Crystal  Space group  Case  Functional  Remark  Result  experimental value
zinc-blende gallium(III) nitride  -  -  PET-OMAD-S (machine-learned potential)  -  shear modulus (Hill average) 100.3 GPa; Young's modulus (Hill average) 253.7 GPa; elastic constant C11 261.3 GPa; elastic constant C12 138.8 GPa; elastic constant C44 139.6 GPa; highest zone-centre vibration of the computed cell 657.2 cm⁻¹  C11 = 285 GPa (4.7 K, picosecond acoustics); GaN (F-43m): Young's modulus = 293 GPa (film, Berkovich nanoindentation), C12 = 149 GPa (film, 515 nm, 295 K, surface Brillouin scattering), C44 = 157.7 GPa (film, 515 nm, 295 K, surface Brillouin scattering); GaN (P63mc): shear modulus = 118 GPa
rock-salt NaCl  Fm-3m  +1.5% biaxial strain in the (001) plane, other dimensions held  optB88-vdW  -  calculated band gap 5.06 eV  unstrained NaCl (Fm-3m): band gap = 9.0 eV (approximate, optical absorption)
zinc-blende indium(III) phosphide  -  2 GPa  WC  -  electron effective mass 0.06 electron masses  InP (F-43m) at ambient pressure: electron mass = 0.077 m_e (conductivity)
ceria (CeO2)  Fm-3m  -0.75% biaxial strain in the (001) plane  HSEsol  -  calculated band gap 3.54 eV  unstrained CeO2 (cubic, Fm-3m): band gap = 3.2 eV
Ti4CN3  P4/mmm  -  r²SCAN  -  elastic constant C33 601.1 GPa; elastic constant C44 194.9 GPa; Poisson's ratio (Hill average) 0.209; longitudinal speed of sound in a polycrystal 10.34 km/s; transverse speed of sound in a polycrystal 6.275 km/s; elastic Debye temperature 970.3 K  -
ZrTiSi4  F222  -  GGA-PBEsol  -  formation energy -0.63 eV per atom  -
Ti2CuGa  P4/mmm  with the lattice vectors of Ti2CuAl  GGA-PBEsol  -  calculated band gap 0.00 eV  -
SbAl2P2As  P3m1  -  PET-MAD-S 1.6 (machine-learned potential)  -  volume 24.5 Å³ per atom  -
B2 IrAl  Pm-3m  -  GGA-PBEsol  -  longitudinal speed of sound in a polycrystal 5.306 km/s; transverse speed of sound in a polycrystal 2.717 km/s; elastic Debye temperature 381.7 K  -
NaLi2F3  Immm  -  PBE+D3(BJ)  -  volume 9.7 Å³ per atom  -
ThCr2Si2-type ScCo2Si2  -  -  DFT-LDA  -  volume 12.9 Å³ per atom  -
body-centered cubic barium metal  -  4.5 GPa  DFT-LDA  doubtful  density of states within about 0.2 eV of the Fermi level 0.952 states/eV per atom  -
B2NP  Amm2  -4.5% uniaxial strain along [100]  PBE+D3(BJ)  -  lattice constant a 2.742 Å; lattice constant b 3.257 Å; lattice constant c 9.071 Å; density 2.730 g/cm³; mean distance to the nearest neighbour 1.542 Å; shortest distance from P to its first shell of neighbours 1.824 Å  -
Sr4SeO3  Pm-3m  -  PET-OMAD-S (machine-learned potential)  -  elastic Debye temperature 367.1 K  -
YAlN2  P3m1  -  DFT-LDA  -  volume 13.8 Å³ per atom  -
layered lithium niobite  -  4 GPa  HSE06@PBE  -  calculated band gap 2.47 eV  -